We ran LDA (VWN) on RbVCl3 (rubidium vanadium chloride) in P6_3/mmc and found that its net spin moment is 0.5 μB/atom. When vanadium monotelluride in Cmcm (in the unit cell of VSe) is calculated with r2SCAN, the net spin moment is 0.0 μB/atom. When Nb3VO8 (niobium vanadium oxide) in C222 is calculated with PBE, the net spin moment is 0.1 μB/atom. When FePd2PtNi4 in P4mm (+1.5% uniaxial strain along [001]) is calculated with r2SCAN, the net spin moment is 0.9 μB/atom. We ran r2SCAN on ordered Co2Si0.75Ge0.25 in Pm (biaxial ε∥ = +1.5%, (001) plane) and found that its net spin moment is 0.5 μB/atom. We ran PBE+U on GdLaB12 (gadolinium lanthanum boride) in P4/mmm and found that its net spin moment is 0.0 μB/atom. When Sr5Fe2WO10 (strontium iron tungsten oxide) in I4/mmm is calculated with PBE+U, the net spin moment is 0.0 μB/atom. We ran RPBE on a sheet of FeCoO4 and found that its net spin moment is 0.5 μB/atom. When HfNbV2O8 (hafnium niobium vanadium oxide) in C2/m (under biaxial strain of +2.4% in the (100) plane, other dimensions fixed) is calculated with RPBE, the net spin moment is 0.2 μB/atom. We ran revPBE on FeAl in Pm-3m (+1.6% biaxial strain in the (001) plane, other dimensions held) and found that its net spin moment is 0.4 μB/atom. We ran PBE on Ba2NiMoO6 (barium nickel molybdenum oxide) in Fm-3m (in the unit cell of Sr2NiMoO6) and found that its net spin moment is 0.2 μB/atom. We ran SCAN on L10 CoPt in P4/mmm and found that its net spin moment is 1.2 μB/atom. In experiments on it, the net moment is 1.2 μB/atom. When MnNiAlSn intermetallic in F-43m (in the unit cell of MnNiGaSn) is calculated with AM05, the net spin moment is 0.9 μB/atom. We ran PBE on Co4InTl intermetallic in P-6m2 and found that its net spin moment is 0.7 μB/atom. When NdZn2Si2 (neodymium zinc silicide) in I4/mmm (under an applied pressure of 2 GPa) is calculated with PBEsol, the net spin moment is 0.7 μB/atom. When tetragonal perovskite SRO in I4/mcm (biaxial ε∥ = +1.5%, (001) plane) is calculated with PW91, the net spin moment is 0.3 μB/atom. Measurements on unstrained SrRuO3 (orthorhombic) find a saturation moment per atom of 0.28 μB (low temperature).